{"formula": "Mg7HfSn7GeF48", "sg": "R3", "xc": "r2SCAN", "net spin moment [Bohr magnetons per atom]": 0.00}
{"formula": "rhombohedral ordered BaTe₀.₅S₀.₅", "sg": "R-3m, no. 166", "xc": "the study of doping limits (r2SCAN+rVV10, against HSE06's band edges)", "EF − EV at the p-type doping limit [eV]": -0.31, "depth of the n-type pinning level below the bottom of the conduction band [eV]": -1.53, "max(n-type doping limit below CBM, p-type doping limit above VBM) [eV]": -0.31}
{"formula": "rhombohedral K₄Ti₉Sb₆Te₆", "sg": "R-3m, no. 166", "xc": "r2SCAN+rVV10", "remark": "the magnetic order is undecided", "net spin moment [Bohr magnetons per atom]": 0.05}
{"formula": "cubic ScCu₄Au", "sg": "F-43m, no. 216", "case": "interstitial He (Heᵢ)", "xc": "r2SCAN", "change in total cell magnetisation on addition of one helium atom [μ_B]": 0.00}
{"formula": "TiTa2Co3Si2P", "sg": "Imm2", "xc": "HSE06", "calculated smallest direct band-gap energy Eg,dir [eV]": 2.11, "calculated energy gap including spin-orbit interaction [eV]": 1.83}
{"formula": "cubic W₃Ru₂SiC", "sg": "Fd-3m, no. 227", "xc": "r2SCAN", "net spin moment [Bohr magnetons per atom]": 0.00}
{"formula": "hexagonal AuReN₂", "sg": "P6₃/mmc, no. 194", "xc": "r2SCAN", "calculated band gap [eV]": 0.00}
{"formula": "Ni2Pd4GaSi5", "sg": "P21", "xc": "r2SCAN", "shear modulus of elasticity [GPa]": 68, "Young modulus [GPa]": 180}
{"formula": "trigonal Li₂Ag₆Ru₃IrO₁₂", "sg": "P312, no. 149", "xc": "r2SCAN", "E_f [eV per atom]": -0.92}
{"formula": "half-Heusler ZrNiSn", "sg": "F-43m", "xc": "r2SCAN", "average volume per atom [Å3/atom]": 19.1, "experiment": "volume 18.91 Å³/atom (diffraction)"}
{"formula": "hexagonal Ta₇MoN₈", "sg": "P-6, no. 174", "xc": "r2SCAN", "average volume per atom [Å3/atom]": 11.3}
{"formula": "orthorhombic Sc₅AgIn₂", "sg": "Cmmm, no. 65", "xc": "r2SCAN", "density [g/cm³]": 5.18, "decomposition energy ΔEd (compound minus competing phases) [meV atom⁻¹]": 67, "cohesive energy (E_coh) [eV per atom]": 3.83, "Fermi-level density of states [per eV per atom]": 0.64}
{"formula": "tetragonal BiRhO", "sg": "P4/nmm, no. 129", "xc": "r2SCAN+rVV10", "density [g/cm³]": 11.05, "cohesive energy (E_coh) [eV per atom]": 4.02, "Fermi-level density of states [per eV per atom]": 0.453}
{"formula": "tetragonal Ti₂Ru₂PtTe", "sg": "I-4m2, no. 119", "xc": "r2SCAN", "density [g/cm³]": 9.22, "cohesive energy (E_coh) [eV per atom]": 5.61, "Fermi-level density of states [per eV per atom]": 0.334}
{"formula": "monoclinic Pb₅La₂S₈ (010)", "sg": "C2/m, no. 12", "xc": "r2SCAN+rVV10", "E_surf [J/m^2]": 0.48}
{"formula": "Pt4AlSn3Te4", "sg": "P1", "xc": "r2SCAN+rVV10", "density [g/cm³]": 10.28, "decomposition energy ΔEd (compound minus competing phases) [meV atom⁻¹]": 72, "cohesive energy (E_coh) [eV per atom]": 4.61, "Fermi-level density of states [per eV per atom]": 0.35}
{"formula": "tetragonal ZnGeP₂", "sg": "I-4, no. 82", "xc": "HSE06", "calculated band gap [eV]": 1.23, "experiment": "ZnGeP2 (I-42d): band gap 2.05 eV (experimental pseudodirect gap quoted from Landolt-Börnstein)"}
{"formula": "monoclinic Au₂GeP₃", "sg": "P2/c, no. 13", "xc": "r2SCAN", "average volume per atom [Å3/atom]": 19.3}
{"formula": "Co2SiP", "sg": "P21/c", "case": "(011) surface, no spin", "xc": "r2SCAN", "E_surf [J/m^2]": 2.23}
{"formula": "eta-Hf₄Co₂N", "xc": "r2SCAN", "calculated band gap [eV]": 0.00}
{"formula": "trigonal AgHgAl", "sg": "P-3m1, no. 164", "xc": "r2SCAN", "average volume per atom [Å3/atom]": 18.9}
{"formula": "orthorhombic CuMgO₂", "sg": "Cmme, no. 67", "xc": "PET-OMat corrected by r2SCAN+U, by classical dynamics", "remark": "an upper limit", "log10 of the O tracer diffusion coefficient (or its upper bound) at 1200 K with 2% O vacancies, from MD with a DFT-corrected potential [cm²/s]": -8.30, "base-10 logarithm of the partial ionic conductivity of oxygen at 1200 K with 2% of O sites unoccupied (value or upper bound) [log₁₀ of S/cm]": -2.82}
{"formula": "monoclinic MgNi₈Zn₁₀Ga₂Ge₃", "sg": "Cm, no. 8", "xc": "RPBE", "remark": "+1.44 eV on another face", "RPBE ΔΔE_ads (O − CO) [eV]": 0.70}
{"formula": "RbGdHfO4", "sg": "P-421m", "xc": "r2SCAN", "average volume per atom [Å3/atom]": 15.8}
{"formula": "tetragonal ordered In₀.₅Al₀.₅SiSe₂S", "sg": "I4/mcm, no. 140", "xc": "HSE06", "calculated smallest direct band-gap energy Eg,dir [eV]": 2.40}
{"formula": "Ba2P", "sg": "R-3m", "case": "(10-17) surface", "xc": "r2SCAN", "E_surf [J/m^2]": 0.27}
{"formula": "monoclinic SiTeSe", "sg": "C2/m, no. 12", "xc": "r2SCAN+rVV10", "E_f [eV per atom]": -0.26}
{"formula": "rhombohedral Ni₄Ga₃Ge₄", "sg": "R-3m, no. 166", "xc": "r2SCAN", "calculated band gap [eV]": 0.00}
{"formula": "monoclinic Y₅Ta₂O₁₂", "sg": "C2/m, no. 12", "xc": "r2SCAN", "density [g/cm³]": 6.51, "decomposition energy ΔEd (compound minus competing phases) [meV atom⁻¹]": 37, "cohesive energy (E_coh) [eV per atom]": 7.35, "Fermi-level density of states [per eV per atom]": 0.06}
{"formula": "rhombohedral GeTe", "xc": "r2SCAN+rVV10", "average volume per atom [Å3/atom]": 27.2, "experiment": "GeTe (Fm-3m): volume 27.16 Å³/atom (diffraction)"}
{"formula": "rhombohedral V₃Ge₂C₂", "sg": "R-3m, no. 166", "xc": "r2SCAN", "net spin moment [Bohr magnetons per atom]": 0.00}
{"formula": "hexagonal Sr₃SiO₅ (10-10)", "sg": "P6₃mc, no. 186", "xc": "r2SCAN", "E_surf [J/m^2]": 1.04}